formula, space group, system, method, volume [Å^3/atom], experiment
Pd2In3, P-3m1, -, r2SCAN+rVV10, 19.7, -
PbGeO3, R-3, -, r2SCAN+rVV10, 15.0, PbGeO3 (P2/c): volume = 15.95 Å³/atom (diffraction)
orthorhombic zirconium(IV) nitride, -, non-spin-polarized, r2SCAN+rVV10, 11.7, Zr3N4 (I-43d): volume = 10.94 Å³/atom (diffraction)
WSeS, P-3m1, -, r2SCAN+rVV10, 19.4, -
La6Al11TaO28, C2, -, DFT-r2SCAN, 12.4, -
BiZr2Sc, "Cmcm, No. 63", -, DFT-r2SCAN, 23.9, -
FeOCl-type titanium nitride bromide, -, -, HSE06+D3, 17.5, volume = 18.26 Å³/atom (diffraction)
CaPdGa, Pnma, -, DFT-r2SCAN, 20.1, -
SnAl2Te, "I-42d, No. 122", -, DFT-r2SCAN, 30.3, -
SrMn2F6, P-31m, -, r2SCAN+U, 15.3, -
TbLiS2, "R-3m, No. 166", -, DFT-r2SCAN, 20.6, -
ZnMg14SrO16, "P4/mmm, No. 123", -, DFT-HSE06, 9.9, -
BeY2CaO5, "Pna2_1, No. 33", -, PBE0, 11.1, -
Mo2ThSi2C, "P4/mmm, No. 123", -, DFT-r2SCAN, 16.0, -
terbium stannate, "Fd-3m, No. 227", -, r2SCANh, 12.7, -
clinopyroxene magnesium metagermanate, -, -, r2SCAN+rVV10, 10.8, "volume = 10.88 Å³/atom (293 K, diffraction)"
orthorhombic bismuth metasilicate, "Cmc2_1, No. 36", -, PBE0, 14.1, -
Pd9Mn2Sc, "P4/mmm, No. 123", -, DFT-r2SCAN, 15.2, -
Ag2P3, "C2/m, No. 12", -, DFT-r2SCAN, 19.6, -
SbO5As, "P2_12_12_1, No. 19", -, HSEsol, 14.0, volume = 14.04 Å³/atom (diffraction)
pyrochlore Mo2Y2O7, -, -, r2SCANh, 12.2, volume = 12.17 Å³/atom (diffraction)
BWO, "C2/m, No. 12", -, DFT-HSE06, 13.8, volume = 14.40 Å³/atom (diffraction)
Al3Ca2Ge, "R-3m, No. 166", -, DFT-r2SCAN, 20.6, -
Zn3MgY2, "P-3m1, No. 164", -, DFT-r2SCAN, 20.7, -